First-principles data

| formula | space group | method | result | measured |
|---|---|---|---|---|
| Mn4(C2O4)(PO4)2·2H2O | P21/c | r2SCAN+U+rVV10 | pressure coefficient of the band gap dE_g/dP -77.4 meV/GPa; calculated volume deformation potential of the band gap aV 5.20 eV; calculated derivative of the smallest direct gap with respect to ln V 5.24 eV; d(log moment)/d(log volume) 0.06; bulk modulus 67.2 GPa | - |
| P | P-3m1 | r2SCAN+rVV10 | pressure coefficient of the band gap dE_g/dP -501 meV/GPa; calculated volume deformation potential of the band gap aV 8.81 eV; calculated derivative of the smallest direct gap with respect to ln V 1.42 eV; bulk modulus 17.6 GPa | P (red): bulk modulus = 10.9 GPa (298 K) |
| Ag₄ZrS₄ | I-42m | DFT-r2SCAN | pressure coefficient of the band gap dE_g/dP 48.2 meV/GPa; calculated volume deformation potential of the band gap aV -2.09 eV; bulk modulus 43.4 GPa | - |
| CuZnP₂O₇ | P-1 | DFT-r2SCAN | pressure coefficient of the band gap dE_g/dP -7.0 meV/GPa; calculated volume deformation potential of the band gap aV 0.80 eV; calculated derivative of the smallest direct gap with respect to ln V 0.66 eV; d(log moment)/d(log volume) 0.06; bulk modulus 115 GPa | - |
| CuWO₃F₂ | P2₁/m | DFT-r2SCAN | pressure coefficient of the band gap dE_g/dP -41.6 meV/GPa; calculated volume deformation potential of the band gap aV 3.09 eV; calculated derivative of the smallest direct gap with respect to ln V 3.11 eV; d(log moment)/d(log volume) 0.08; bulk modulus 74.3 GPa | - |
| Ba₂Ca(BO₃)₂ | R-3m | DFT-r2SCAN | pressure coefficient of the band gap dE_g/dP 97.4 meV/GPa; calculated volume deformation potential of the band gap aV -7.60 eV; calculated derivative of the smallest direct gap with respect to ln V -7.60 eV; bulk modulus 78.0 GPa | - |
| MnGa₂O₄ | I-4 | r2SCAN+U | pressure coefficient of the band gap dE_g/dP 0.1 meV/GPa; calculated volume deformation potential of the band gap aV -0.01 eV; calculated derivative of the smallest direct gap with respect to ln V -0.01 eV; d(log moment)/d(log volume) 0.02; bulk modulus 92.8 GPa | - |
| CsSbS₂ | P2₁/c | r2SCAN+rVV10 | pressure coefficient of the band gap dE_g/dP -26.8 meV/GPa; calculated volume deformation potential of the band gap aV 0.50 eV; calculated derivative of the smallest direct gap with respect to ln V 0.23 eV; bulk modulus 18.5 GPa | - |
| AlTi₂VO₆ | P1 | r2SCAN+U | pressure coefficient of the band gap dE_g/dP -6.2 meV/GPa; calculated volume deformation potential of the band gap aV 1.34 eV; calculated derivative of the smallest direct gap with respect to ln V 0.96 eV; d(log moment)/d(log volume) 0.51; bulk modulus 215 GPa | - |
| RbCuCl₃ | C2/c | r2SCAN+rVV10 | pressure coefficient of the band gap dE_g/dP -107 meV/GPa; calculated volume deformation potential of the band gap aV 2.05 eV; calculated derivative of the smallest direct gap with respect to ln V 1.90 eV; d(log moment)/d(log volume) 0.19; bulk modulus 19.2 GPa | - |
| C12H22Br2 | C2/c | r2SCAN+rVV10 | pressure coefficient of the band gap dE_g/dP -157 meV/GPa; calculated volume deformation potential of the band gap aV 1.93 eV; calculated derivative of the smallest direct gap with respect to ln V 1.93 eV; bulk modulus 12.3 GPa | - |
| CaY₂MoO₆ | P1 | r2SCAN+U | pressure coefficient of the band gap dE_g/dP -3.0 meV/GPa; calculated volume deformation potential of the band gap aV 0.40 eV; calculated derivative of the smallest direct gap with respect to ln V 0.40 eV; d(log moment)/d(log volume) 0.15; bulk modulus 135 GPa | - |
| CaMg₁₄FeO₁₆ | Pmmm | r2SCAN+U | pressure coefficient of the band gap dE_g/dP 37.4 meV/GPa; calculated volume deformation potential of the band gap aV -6.03 eV; d(log moment)/d(log volume) 0.03; bulk modulus 161 GPa | - |
| BaCaSiS4 | P21/m | r2SCAN+rVV10 | pressure coefficient of the band gap dE_g/dP -33.2 meV/GPa; calculated volume deformation potential of the band gap aV 1.36 eV; bulk modulus 40.8 GPa | - |
| ZnMnSe₂ | P3m1 | DFT-r2SCAN | pressure coefficient of the band gap dE_g/dP 49.4 meV/GPa; calculated volume deformation potential of the band gap aV -2.84 eV; calculated derivative of the smallest direct gap with respect to ln V -3.01 eV; d(log moment)/d(log volume) 0.16; bulk modulus 57.5 GPa | Zn0.5Mn0.5Se (alloy): bulk modulus = 55 GPa (ultrasonic) |
| ZnGa2TeSe3 | P1 | r2SCAN+rVV10 | pressure coefficient of the band gap dE_g/dP 66.2 meV/GPa; calculated volume deformation potential of the band gap aV -2.92 eV; calculated derivative of the smallest direct gap with respect to ln V -2.92 eV; bulk modulus 44.1 GPa | - |
| Y3AuS6 | P-1 | DFT-r2SCAN | pressure coefficient of the band gap dE_g/dP 30.1 meV/GPa; calculated volume deformation potential of the band gap aV -2.08 eV; calculated derivative of the smallest direct gap with respect to ln V -0.58 eV; bulk modulus 69.3 GPa | - |
| LiBa₂Fe₂N₃ | C2/c | DFT-r2SCAN | pressure coefficient of the band gap dE_g/dP -11.9 meV/GPa; calculated volume deformation potential of the band gap aV 0.81 eV; calculated derivative of the smallest direct gap with respect to ln V 0.79 eV; d(log moment)/d(log volume) 0.66; bulk modulus 68.1 GPa | - |
| C₁₄H₁₃NO₂ | P-1 | r2SCAN+rVV10 | pressure coefficient of the band gap dE_g/dP -198 meV/GPa; calculated volume deformation potential of the band gap aV 2.11 eV; calculated derivative of the smallest direct gap with respect to ln V 2.08 eV; bulk modulus 10.7 GPa | - |
| CsHSi₂O₅ | Pnma | DFT-r2SCAN | pressure coefficient of the band gap dE_g/dP 117 meV/GPa; calculated volume deformation potential of the band gap aV -3.43 eV; calculated derivative of the smallest direct gap with respect to ln V -3.61 eV; bulk modulus 29.2 GPa | - |
| C₆H₆N₄S₂ | P2₁/c | r2SCAN+rVV10 | pressure coefficient of the band gap dE_g/dP -69.8 meV/GPa; calculated volume deformation potential of the band gap aV 1.30 eV; calculated derivative of the smallest direct gap with respect to ln V 1.27 eV; bulk modulus 18.6 GPa | - |
| K3Mo2Cl9 | P63/m | r2SCAN+U+rVV10 | pressure coefficient of the band gap dE_g/dP -70.1 meV/GPa; calculated volume deformation potential of the band gap aV 1.13 eV; calculated derivative of the smallest direct gap with respect to ln V 1.13 eV; d(log moment)/d(log volume) 0.12; bulk modulus 16.2 GPa | - |
| gamma′-GaSe | - | r2SCAN+rVV10 | pressure coefficient of the band gap dE_g/dP -25.1 meV/GPa; calculated volume deformation potential of the band gap aV 0.69 eV; calculated derivative of the smallest direct gap with respect to ln V 0.69 eV; bulk modulus 27.3 GPa | GaSe (P-6m2): bulk modulus = 34 GPa (give or take 2, by compression); GaSe (ε, P-6m2): pressure slope of the gap = -115 meV/GPa (single crystal, 300 K, indirect gap, optical absorption) |
| Li2CaCeF8 | I-4 | DFT-r2SCAN | pressure coefficient of the band gap dE_g/dP 32.3 meV/GPa; calculated volume deformation potential of the band gap aV -2.36 eV; calculated derivative of the smallest direct gap with respect to ln V -2.36 eV; bulk modulus 73.1 GPa | - |